Task: estimate the DFT (LDA) result for NbMoWReSe8 [Pmm2] (+1.5% biaxial strain in the (010) plane).
Answer: density of states within about 0.4 eV of the Fermi level 0.409 states/eV per atom

Task: estimate the LAK result for tetragonal NiCo3Ag3Cu [P-4m2, #115].
Answer: net moment 0.77 μB/atom

Q: What does DFT-HSE06 give for A15 Zr3Au [Pm-3n]?
A: The computed band gap is 0.00 eV.
In the lab, it shows a band gap of 0 eV (a metal, no gap).

Q: What does r2SCAN+rVV10 give for monoclinic C8H7SbTe2 [P2_1, #4] (remark: doubtful: it includes the strain energy of another functional's geometry)?
A: The energy of formation is 0.26 eV/atom.

Task: estimate the DFT-r2SCAN result for monoclinic BeAs2 [C2/c, #15] (external pressure of 12 GPa) (remark: doubtful).
Answer: mean electron mass 0.37 m_e

Q: What does DFT-HSE06 give for tetragonal FeNi4Zn2Sn [P4/mmm, #123] (remark: not the ground state)?
A: The computed band gap is 0.00 eV.

Q: What does DFT-PBEsol give for rhombohedral TiSn3S7Se [R3m, #160] (uniaxial [0001] strain of -1%) (remark: doubtful: the gap is so narrow that the bands may be inverted)?
A: The hole mass (harmonic mean over directions) is 0.793 m_e.

Q: What does TM give for wurtzite magnesium sulfide [P6_3mc, #186]?
A: The volume is 22.4 Å³/atom.
In experiments on MgS (Fm-3m), the volume is 17.61 Å³/atom (diffraction).

Task: estimate the DFT (LDA) result for GeC2O4 [C2/c].
Answer: computed smallest direct gap 2.493 eV

Q: What does DFT-PBEsol give for monoclinic Rb2K2AuBr2Cl [P2/m, #10] (ε_biax = +3.6% in the (001) plane, all other strains zero)?
A: The mean in-plane stress, positive in tension is 0.971 GPa.

Q: What does DFT-r2SCAN give for TaNO [C2/m] (-0.8% biaxial strain in the (100) plane)?
A: The computed smallest direct gap is 2.823 eV.
When unstrained TaNO (C2/m) is measured, the smallest direct gap is 2.59 eV (powder, optical).

Task: estimate the AM05 result for rhombohedral Ca2AuO2I [R-3m, #166] (remark: doubtful: it includes the strain energy of another functional's geometry).
Answer: energy of formation -1.88 eV/atom

Task: estimate the RPA@r2SCAN result for hexagonal vanadium disulfide (VS2) [P6_3mc, #186].
Answer: energy of formation -1.03 eV/atom

Task: estimate the DFT-PBEsol result for hexagonal KZnAs [P6_3/mmc, #194].
Answer: volume 25.8 Å³/atom
Measurements on it find a volume of 26.43 Å³/atom (diffraction).

Q: What does DFT-HSE06 give for trigonal lithium hexafluorostannate (Li2SnF6) [P321, #150]?
A: The mean electron mass is 0.75 m_e.

Q: What does MACE-MPA-0 (machine-learned potential) give for cubic BaSrYFeO6 [F-43m, #216]?
A: The longitudinal speed of sound in a polycrystal is 5.715 km/s, the transverse speed of sound in a polycrystal is 3.070 km/s and the elastic Debye temperature is 422.4 K.

Task: estimate the DFT-PBEsol result for rhombohedral Gd6UO12 [R-3, #148].
Answer: largest spin moment on one atom 6.764 μB

Task: estimate the DFT (LDA) result for hexagonal Co3Ni [P-6m2, #187] ((0001) plane strained biaxially by +1%).
Answer: net moment 1.31 μB/atom

Task: estimate the WC result for monoclinic tantalum pentoxide (Ta2O5) [C2/m, #12] ((010) plane strained biaxially by -2.25%).
Answer: hole mass (harmonic mean over directions) 1.240 m_e

Q: What does DFT-r2SCAN give for monoclinic magnesium metagermanate (MgGeO3) [P2_1/m, #11]?
A: The hole mass (harmonic mean over directions) is 3.126 m_e.

Task: estimate the DFT-r2SCAN result for rhombohedral aluminum nitride (AlN) [R3m, #160].
Answer: mean electron mass 0.46 m_e

Task: estimate the DFT-PBEsol result for AlGa3P2As2 [Cm] (at 2 GPa).
Answer: computed smallest direct gap 1.355 eV

Task: estimate the DFT-PBEsol result for brannerite-type zinc metavanadate [C2/m, #12] ((010) plane strained biaxially by +3%).
Answer: volume 11.3 Å³/atom
As measured, unstrained ZnV2O6 (C2) has a volume of 11.07 Å³/atom (diffraction).

Q: What does r2SCAN+D3(BJ) give for trigonal C6H16ClN [P31c, #159] (external pressure of 2 GPa)?
A: The lattice constant a is 7.894 Å, the lattice constant c is 6.631 Å, the density is 1.278 g/cm³, the mean distance to the nearest neighbour is 1.122 Å, the shortest distance from Cl to its first shell of neighbours is 1.961 Å and the longest distance from Cl to its first shell of neighbours is 1.961 Å.
When C6H16ClN (P31c) at ambient pressure is measured, a = 8.254, c = 6.996 Å (120 K, diffraction).